Task: estimate the DFT-r2SCAN result for hexagonal rubidium yttrium telluride (RbYTe<sub>2</sub>) (No. 194).
Answer: theoretical smallest direct gap 2.510 eV

Q: What does GW (G₀W₀@PBEsol) give for rhombohedral CdY<sub>2</sub>SiO<sub>6</sub> (No. 148)?
A: The theoretical smallest direct gap is 5.622 eV.

Task: estimate the DFT-PBEsol result for tetragonal gallium aluminum nitride (GaAl<sub>2</sub>N<sub>3</sub>) (No. 139) (external pressure of 20 GPa).
Answer: theoretical smallest direct gap 4.082 eV
In experiments on GaAl2N3 (alloy, P63mc), the band gap is 4.87 eV (film, optical transmittance and reflectance).

Q: What does DFT-HSE06 give for orthorhombic ordered Ca<sub>3</sub>Si<sub>0.5</sub>Ge<sub>0.5</sub>O (No. 44) (external pressure of 2 GPa)?
A: The theoretical smallest direct gap is 0.542 eV.
In experiments on Ca3Si0.5Ge0.5O (alloy, Pnma) at ambient pressure, the band gap is 0.84 eV (diffuse reflectance).

Q: What does DFT-HSE06 give for monoclinic ordered Cd<sub>0.5</sub>Zn<sub>0.5</sub>Sn<sub>0.5</sub>Ge<sub>0.5</sub>O<sub>2</sub> (No. 6) (sheared by +3% between the [010] and [001] axes)?
A: The theoretical smallest direct gap is 2.117 eV, the energy relative to the unstrained cell is 0.713 meV/atom and the shear stress is 0.517 GPa.

Q: What does DD-r²SCANH give for tetragonal Ca<sub>3</sub>AsBrCl<sub>2</sub> (No. 123) (cell parameters taken from Ca<sub>3</sub>SbBrCl<sub>2</sub>)?
A: The theoretical smallest direct gap is 3.689 eV.

Task: estimate the DD-RSH-CAM result for AgInTe2 (I-42d) (+2.25% uniaxial strain along [110], other dimensions held).
Answer: theoretical smallest direct gap 1.039 eV
Measurements on unstrained AgInTe2 (I-42d) find a smallest direct gap of 1.12 eV (300 K, absorption).

Task: estimate the DFT-HSE06 result for tetragonal zircon BVO (No. 141).
Answer: theoretical smallest direct gap 3.721 eV